DFT results

cubic Al3GaN4 [Pm-3m] by PBEsol (remark: without LO-TO splitting) → highest-frequency Γ mode without LO–TO splitting 674 cm-1
trigonal CdZnSSe [P3m1], -2.4% [0001] uniaxial strain by LDA (remark: without LO-TO splitting) → highest-frequency Γ mode without LO–TO splitting 298 cm-1
orthorhombic SnGeS2 [Pmn21] by vdW-DF (remark: without LO-TO splitting) → highest-frequency Γ mode without LO–TO splitting 294 cm-1
zinc-blende cadmium oxide, +1.5% biaxial (001) strain at constant perpendicular cell length by LDA (remark: without LO-TO splitting) → highest-frequency Γ mode without LO–TO splitting 336 cm-1; vs experiment: unstrained CdO (rocksalt, Fm-3m): highest zone-centre phonon 262 cm⁻¹ (infrared measurements)
hexagonal TiMoN2 [P63/mmc] by PET-OMAD-S (machine-learned potential) (remark: without LO-TO splitting) → highest-frequency Γ mode without LO–TO splitting 589 cm-1
rhombohedral NaInSe2 [R-3m], +1.2% [1-100] uniaxial strain by PET-OMat-S+D3(BJ) (machine-learned potential) (remark: without LO-TO splitting) → highest-frequency Γ mode without LO–TO splitting 203 cm-1
rhombohedral NaVS3 [R3c] by SevenNet-0+D3(BJ) (machine-learned potential) (remark: without LO-TO splitting) → highest-frequency Γ mode without LO–TO splitting 449 cm-1
Ga2AlAs3 [P3m1] by LDA (remark: without LO-TO splitting) → highest-frequency Γ mode without LO–TO splitting 370 cm-1